Simulation summary

According to DFT-LDA, monoclinic MgLa2 (space group No. 15) has a density of states within about 0.2 eV of the Fermi level of 1.213 states/eV per atom. According to HSEsol+SOC, hexagonal SrPt3Si2 (space group No. 191) has a volume of 16.9 Å³ per atom. At the DFT-LDA level, orthorhombic Ir3Ga2B (space group No. 25) shows a density of states within about 0.2 eV of the Fermi level of 0.294 states/eV per atom. At the GGA-PBEsol level, L12 NiPt3 (space group Pm-3m) (remark: doubtful) shows a spin polarisation near the Fermi level of -44.15 %. According to LAK, monoclinic InGa2P2Bi (space group No. 8) has a theoretical band gap of 0.23 eV. According to N12, MgBi2O6 (space group P42/mnm) (+3% uniaxial strain along [001], other dimensions held) has a theoretical band gap of 0.00 eV. When MgBi2O6 (P42/mnm) is measured, the optical gap is 1.8 eV (at an unstated temperature, on a degenerate n-type polycrystal). According to AM05, LiZrPtIn (space group F-43m) (+1% biaxial strain in the (001) plane) has an energy relative to the unstrained cell of 1.984 meV/atom and a mean in-plane stress, positive in tension of 1.814 GPa. At the r²SCAN level, Li2TlGaTe4 (space group I-4) (-2% uniaxial strain along [001]) shows an energy relative to the unstrained cell of 0.792 meV/atom and a uniaxial stress, positive in tension of -0.380 GPa. According to HSE, tetragonal Pd5InP (space group No. 123) (constrained to the Ni5InP lattice) has a theoretical band gap of 0.00 eV. According to r2SCAN+D3(BJ)-ATM, MgHfF6 (space group C2/m) has a volume of 14.9 Å³ per atom. At the B3PW91 level, Ca2SSe (space group P4/mmm) shows a theoretical band gap of 3.59 eV. At the rev-vdW-DF2 level, Ga4SiO8 (space group C2/m) (+4.5% biaxial strain in the (001) plane) shows a theoretical smallest direct gap of 2.063 eV. At the PET-MAD-S 1.6 (machine-learned potential) level, rhombohedral ordered In0.4Al0.6P0.4As0.6 (space group No. 160) shows a formation energy of -0.52 eV per atom. According to r2SCAN+SOC, hexagonal InN (space group No. 187) has a density of states within about 0.2 eV of the Fermi level of 0.104 states/eV per atom. At the GGA-PBEsol level, rhombohedral SrPd2In (space group No. 166) shows an elastic Debye temperature of 219.4 K. At the PET-OMAD-S (machine-learned potential) level, trigonal BaBeSbH (space group No. 156) shows a lowest optical phonon at the zone centre (negative if imaginary) of 107.3 cm⁻¹.